1. Ba2Ag4Sn3Pb (space group P-4m2): vdW-DF-cx (remark: doubtful: it includes the strain energy of another functional's geometry) formation energy per atom -0.40 eV per atom
2. LiBa4TaNb2O12 (space group I4/mmm), on the lattice of LiSr4TaNb2O12: hybrid DFT (HSE06) calculated direct band gap 4.097 eV
3. C38H22 (space group #14), P = 2 GPa: HSE06+D3 a-axis lattice constant 11.16 Å, lattice constant b 5.711 Å, lattice parameter c 17.68 Å, mass density 1.432 g/cm³, ⟨dNN⟩ 1.154 Å, shortest C–neighbor distance in the first coordination shell 1.078 Å; vs observed: C38H22 (P21/c): a = 11.787, b = 5.957, c = 18.334 Å (single crystal, 173 K, single-crystal X-ray diffraction, on the paper's own axes)
4. SrRh4P3 (space group P4/mmm), +1.2% shear strain between [110] and [001]: DFT-PBEsol mean density of states in a window of roughly ±0.2 eV centred on EF 0.344 states/eV per atom, strain energy Es 0.360 meV per atom, shear component of the stress tensor 0.601 GPa
5. Mg5SSeTe3 (space group R3m): MACE-MPA-0 (machine-learned potential) formation energy per atom -1.03 eV per atom
6. Mg2Hf2SnO8 (space group C2/m): DFT (r2SCAN) calculated direct band gap 4.517 eV
7. Ge3Cl2Br4 (space group #164): DFT (LDA) calculated direct band gap 2.156 eV
8. NiCN2 (space group #63): hybrid DFT (HSE06) net magnetization 0.00 μB/atom
9. W3Ta2NbAl2 (space group Pm): optPBE-vdW mean density of states in a window of roughly ±0.2 eV centred on EF 0.948 states/eV per atom
10. MgMn3SeTe3 (space group Amm2): hybrid DFT (HSE06) (remark: not the ground state) formation energy per atom -0.86 eV per atom
11. C14H8Fe2N6O4S4 (space group #2): HSE06+D3 (remark: doubtful) harmonic average of the effective mass of holes over crystal directions 6.173 m_e
12. AlRuC (space group #11): DFT-PBEsol formation energy per atom 0.36 eV per atom
13. ordered Mg0.375Hg0.625S0.875Se0.125 (space group #156): PET-OMat-S (machine-learned potential) wavenumber of the lowest-lying optical phonon at the Brillouin zone centre (negative if imaginary) 15.62 cm^-1
14. Pd2TeSe6 (space group #162): DFT-PBEsol bulk modulus K 74 GPa
15. C20H8Cl4N2 (space group P21/c), at 4 GPa: r2SCAN+D3(BJ) calculated band gap 0.29 eV
16. MnCo2Ge (space group Fm-3m), +1.6% biaxial strain in the (001) plane: PET-OMat-S (machine-learned potential) cell volume per atom 11.9 Å3/atom